Calculated properties

GGA-PBEsol gives GaCuHf (P-6m2) an incompressibility of 141 GPa.
GGA-PBEsol predicts that GaAsO<sub>4</sub> (I-4) has an incompressibility of 24 GPa.
GGA-PBEsol predicts that CdZn7S5Se3 (P3m1) has an incompressibility of 70 GPa.
PET-OMat-S (machine-learned potential) gives PtCr<sub>3</sub>Hf<sub>2</sub> (R-3m) an incompressibility of 175 GPa.
HSE06 hybrid DFT predicts that Sr<sub>5</sub>Se<sub>4</sub>Te (I4/m) has an incompressibility of 41 GPa.
GGA-PBEsol gives In<sub>2</sub>Sc<sub>2</sub>LaN<sub>5</sub> (C2/m) an incompressibility of 162 GPa.
GGA-PBEsol predicts that NaKTeBr<sub>6</sub> (P312) has an incompressibility of 9 GPa.
PET-MAD-S 1.6 (machine-learned potential) predicts that Cs<sub>2</sub>TeICl<sub>5</sub> (I4mm) has an incompressibility of 11 GPa.
DFT-LDA predicts that BeNaP (P-6m2) has an incompressibility of 57 GPa.
GGA-PBEsol gives Al<sub>5</sub>Ba (P6/mmm) an incompressibility of 53 GPa.
GFN1-xTB (tight binding) gives SnSi<sub>9</sub> (I-4) an incompressibility of 86 GPa.
rVV10 predicts that PtPdS<sub>4</sub>Cl<sub>4</sub> (P-1) has an incompressibility of 37 GPa.
PET-OMAD-S (machine-learned potential) predicts that V<sub>3</sub>Ti<sub>3</sub>C<sub>4</sub>Si<sub>2</sub> (P3m1) has an incompressibility of 201 GPa.
PET-MAD-S 1.6 (machine-learned potential) gives MgSc3Ag2 (P4/mmm) an incompressibility of 63 GPa.
GGA-PBEsol gives CuAgYLa (P4mm) an incompressibility of 67 GPa.
PET-MAD-S 1.6 (machine-learned potential) predicts that InAlZn<sub>2</sub>Ag<sub>2</sub>Se<sub>6</sub> (P1) has an incompressibility of 53 GPa.
GGA-PBEsol gives Zn<sub>3</sub>MgS<sub>2</sub>Te<sub>2</sub> (R3m) an incompressibility of 54 GPa.
GGA-PBEsol gives Sn3SeTe2 (P-3m1) an incompressibility of 50 GPa.
PET-OMAD-S (machine-learned potential) gives GaNbO4 (P2/c) an incompressibility of 196 GPa.
MACE-MPA-0 (machine-learned potential) predicts that AlTa<sub>6</sub>Ge (Pm-3) has an incompressibility of 183 GPa.
GGA-PBEsol predicts that Nb<sub>3</sub>TaAsSb<sub>3</sub> (Pmm2) has an incompressibility of 149 GPa.
GGA-PBEsol predicts that NiRuLa (Imma) has an incompressibility of 138 GPa.
GGA-PBEsol gives Zr<sub>2</sub>P<sub>2</sub>TeSe (Imm2) an incompressibility of 110 GPa.
PET-OMAD-S (machine-learned potential) predicts that Pd<sub>3</sub>YP (I4mm) has an incompressibility of 143 GPa.
PET-OMAD-S (machine-learned potential) gives HgPbCd<sub>2</sub>STe<sub>3</sub> (Pm) an incompressibility of 39 GPa.
MACE-MPA-0 (machine-learned potential) predicts that ZrHfN (Pmn2<sub>1</sub>) has an incompressibility of 176 GPa.
PET-OMAD-S+D3(BJ) (machine-learned potential) predicts that RbIBr<sub>2</sub> (R-3m) has an incompressibility of 16 GPa.
SevenNet-0 (machine-learned potential) gives Al4BP5 (R3m) an incompressibility of 89 GPa.
GGA-PBEsol gives Hg2SnGeAs4 (I-4) an incompressibility of 58 GPa.
PET-OMAD-S (machine-learned potential) predicts that trigonal BaSi<sub>2</sub> (at 2 GPa) has an incompressibility of 61 GPa. As measured, BaSi2 (Pnma) at ambient pressure has a bulk modulus of 27.9 GPa.
PET-OMAD-S (machine-learned potential) predicts that TaMg<sub>2</sub>N<sub>3</sub> (Cmc2<sub>1</sub>) has an incompressibility of 125 GPa.
GGA-PBEsol predicts that SnBa<sub>2</sub>O<sub>4</sub> (Pbam) has an incompressibility of 99 GPa.